Calculations on V1 W1 in #65 (biaxial ε∥ = -2%, (001) plane) with PBE yield a theoretical band gap of 0.00 eV. With HSE06, we obtain for baddeleyite-type titanium dioxide in #14 (biaxial ε∥ = +3%, (100) plane) a theoretical band gap of 3.72 eV. In the lab, unstrained TiO2 (anatase, I41/amd) shows a band gap of 3.2 eV. With PBE+D3, we obtain for Al2 B2 N3 P1 in #25 a theoretical band gap of 1.18 eV. With HSE06, we obtain for 15R-zinc sulfide in #160 a theoretical band gap of 3.50 eV. When ZnS (zincblende, F-43m) is measured, the band gap is 3.66 eV (300 K). With HSE06@PBE, we obtain for potassium hexachlorotellurate in #225 a theoretical band gap of 3.00 eV. Calculations on Al1 Bi2 O6 Ti1 in #87 (pressurized to 12 GPa) with PBE yield a theoretical band gap of 0.00 eV. With PBEsol, we obtain for Mg2ZnO3 in C2/m (C2/m order with 44% unlike pairs) a theoretical band gap of 3.05 eV. Calculations on Fe3 Ga2 Mn3 in #38 ((010) in-plane biaxial strain of +3%, no out-of-plane cell relaxation) with PBEsol yield a theoretical band gap of 0.00 eV. Calculations on InGa4N5 in R3m (-3% biaxial strain in the (0001) plane) with PBEsol yield a theoretical band gap of 0.54 eV. Measurements on InGa4N5 (alloy, P63mc) find a band gap of 2.66 eV (film, 45 nm, band-edge photoluminescence peak). Calculations on Al2 Bi1 O8 P1 in #16 with HSE06@PBE yield a theoretical band gap of 3.20 eV. With GW (G₀W₀@PBE), we obtain for ordered W0.75Mo0.25SeTe in #25 (-3% [001] uniaxial strain) a theoretical band gap of 1.01 eV. Calculations on strontium hafnate in #74 (biaxial ε∥ = -3%, (001) plane) with SCAN yield a theoretical band gap of 4.35 eV. Experiment gives unstrained SrHfO3 (cubic perovskite, Pm-3m) a band gap of 6.1 eV. With LDA, we obtain for PtMoSe2Te2 in Pm a theoretical band gap of 0.00 eV. With revPBE, we obtain for NaCsSe in P4/nmm a theoretical band gap of 1.26 eV. With PBE0@PBE, we obtain for Lu1 O8 Si2 Ta1 in #119 a theoretical band gap of 6.30 eV. With HSE03, we obtain for a 2D form of Br6 Mg2 Sn1 (under an in-plane biaxial strain of -0.8%) a theoretical band gap of 3.44 eV. Calculations on NaLiIr2O4 in P2/m with PBE yield a theoretical band gap of 1.30 eV. Calculations on ordered ScTa0.5Nb0.5Ru2Si2 in #6 with SCAN yield a theoretical band gap of 0.00 eV. Calculations on a 2D form of Pb1 S2 Sn1 (under an in-plane biaxial strain of -0.75%) with HSE06@PBE yield a theoretical band gap of 1.84 eV. With PBEsol, we obtain for Li2Cd2NP in R3m (+1.5% shear strain between [0001] and [11-20]) a theoretical band gap of 0.00 eV. Calculations on ordered AlSe0.625S0.375 in #6 ((001) in-plane biaxial strain of +2.4%, no out-of-plane cell relaxation) with optB88-vdW yield a theoretical band gap of 1.21 eV. Calculations on C2 Mn1 Ni1 O6 in #148 with r2SCAN+rVV10 yield a theoretical band gap of 2.05 eV. With HSE06@PBE, we obtain for CsSrCl3 in P1 (+1.5% shear strain between [100] and [010]) a theoretical band gap of 6.27 eV. With PBEsol, we obtain for Ba2 O6 Ru1 Zr1 in #123 (in the unit cell of Sr2ZrRuO6) a theoretical band gap of 0.00 eV.